First-principles data

## orthorhombic SnBaO2 (#59)
DFT (r2SCAN) results
heat of formation: -2.1 eV atom⁻¹

## AlB2-type HfB2 (P6/mmm), +2% uniaxial strain along [1-100]
hybrid DFT (HSE06) results
lowest zone-center optical phonon frequency (negative if imaginary): 441.5 cm^-1

## orthorhombic Sn2CN4 (#41), +2.4% uniaxial strain along [001], other dimensions held
DFT-PBEsol results
E(ε) − E(0): 2.704 meV atom⁻¹
stress along the uniaxial loading direction (positive for tension): 1.915 GPa

## orthorhombic RhIrW2 (#65)
PET-MAD-S 1.6 (machine-learned potential) results
remark: without LO-TO splitting
highest optical phonon frequency at Γ: 216 cm^-1

## monoclinic Ga2CuLiSe2S2 (#5)
PET-OMat-S (machine-learned potential) results
Hill-averaged shear modulus GH: 27.24 GPa
modulus of elasticity (Hill average): 69.98 GPa
maximum phonon frequency at Γ (simulation cell): 408.0 cm^-1
mixing enthalpy with respect to I-42m LiCuGa2Se4 and I-42m LiCuGa2S4: 3.371 meV atom⁻¹
Poisson's ratio (Voigt–Reuss–Hill average): 0.284
longitudinal sound speed in the polycrystalline material: 4.621 km/s

## α-Bi2Te3, -3% uniaxial strain along [11-20]
SevenNet-l3i5+D3(BJ) (machine-learned potential) results
remark: without LO-TO splitting
highest optical phonon frequency at Γ: 141 cm^-1
observed: unstrained Bi2Te3 (R-3m): highest zone-centre phonon = 132.1 cm⁻¹ (Raman)

## monoclinic Zn2HgCdTe4 (#8), +1% uniaxial strain along [100]
PET-OMat-S (machine-learned potential) results
remark: without LO-TO splitting
highest optical phonon frequency at Γ: 163 cm^-1

## Bi2ScO4F (C2/m)
BEEF-vdW results
atomic volume: 14 Å3/atom

## rhombohedral NiPtGe2Si2 (#166)
DFT (r2SCAN) results
atomic volume: 16 Å3/atom

## Ga2AlBP4 (P3m1)
OFR2 results
heat of formation: -0.3 eV atom⁻¹

## BaTaO3 (Pm-3m), on the lattice of BaScO3
DFT-PBEsol results
total EPC strength λ: 0.239
mean free path of electrons at 300 K: 13.69 nm

## monoclinic NbW (#11)
DFT (r2SCAN) results
mean bond length between the W site and its 14 nearest neighbours: 2.974 Å

## triclinic Ag4C2S5O (#1)
DFT (r2SCAN) results
volumetric mass density: 4.331 g/cm³
avg. NN distance rNN: 1.870 Å
lattice parameter along the a axis: 4.072 Å
b-axis lattice constant: 5.626 Å
cell length c: 10.80 Å
mean shortest distance from O to any other atom: 1.233 Å

## HfPt2Se5Te (P3m1), -2.4% biaxial strain in the (0001) plane, other dimensions held
HISS results
calculated energy band gap: 0.3 eV

## orthorhombic B4P2AsSb (#25), at 10 GPa
DD-r2SCANH results
calculated direct band gap: 1.393 eV

## tetragonal ZnCdMg2Te4 (#115), at 6 GPa
DFT (r2SCAN) results
atomic volume: 29 Å3/atom

## orthorhombic MgCs2IBr3 (#71)
HISS results
remark: doubtful: it includes the strain energy of another functional's geometry
mixing enthalpy with respect to I4/mmm Cs2MgBr4 and I4/mmm Cs2MgI4: 28.49 meV atom⁻¹

## tetragonal IrSr2H5 (#107)
PBEsol+D3(BJ) results
electron effective mass: 0.58 m0

## rhombohedral Au3Na2KSbP (#160), +1.6% biaxial strain in the (0001) plane
hybrid DFT (HSE06) results
calculated energy band gap: 0.9 eV

## monoclinic B2ClBr5 (#6)
r2SCAN+D3(BJ) results
atomic volume: 30 Å3/atom

## monoclinic AlInSSe (#6)
r2SCAN+rVV10 results
remark: doubtful: it includes the strain energy of another functional's geometry
heat of formation: -0.8 eV atom⁻¹

## orthorhombic MgCaSrP2 (#36)
PET-MAD-S 1.6 (machine-learned potential) results
atomic volume: 25 Å3/atom

## tetragonal Ga2Mn2La (#139)
hybrid DFT (HSE06) results
remark: not the ground state
aggregate shear-wave velocity VS: 2.714 km/s
ΘD (elastic): 321.0 K

## rhombohedral MoCa3O6 (#146)
hybrid DFT (HSE06) results
electron effective mass: 2.45 m0

## monoclinic Sn2AgSb3 (#9)
DFT (r2SCAN) results
DOS within ~0.4 eV of EF: 0.120 states/eV per atom

## RbKMg2As2 (P4mm)
DD-RSH-CAM results
calculated direct band gap: 2.060 eV

## tetragonal Rb3CsTe2 (#115)
WC results
atomic volume: 52 Å3/atom

## trigonal SrBa2Sb2 (#164)
PET-OMat-S+D3(BJ) (machine-learned potential) results
lowest zone-center optical phonon frequency (negative if imaginary): 55.76 cm^-1
lattice thermal conductivity (κxx + κyy + κzz)/3 at 300 K: 1.017 W/(m K)
κL perpendicular to c at 300 K: 0.966 W/(m K)
lattice thermal conductivity parallel to c (300 K): 1.118 W/(m K)
isotopically pure lattice thermal conductivity κ_pure at 300 K, averaged over x, y and z: 1.018 W/(m K)

## trigonal IrNaS2 (#164)
hybrid DFT (HSE06) results
calculated direct band gap: 2.385 eV

## orthorhombic Cu3SrO4 (#65)
hybrid DFT (HSE06) results
remark: doubtful: it includes the strain energy of another functional's geometry
heat of formation: -1.3 eV atom⁻¹

## tetragonal MgCaGe (#129)
DFT (r2SCAN) results
lowest zone-center optical phonon frequency (negative if imaginary): 112.7 cm^-1

## hexagonal VMoP (#189)
vdW-DF results
remark: doubtful: it includes the strain energy of another functional's geometry
heat of formation: -0.4 eV atom⁻¹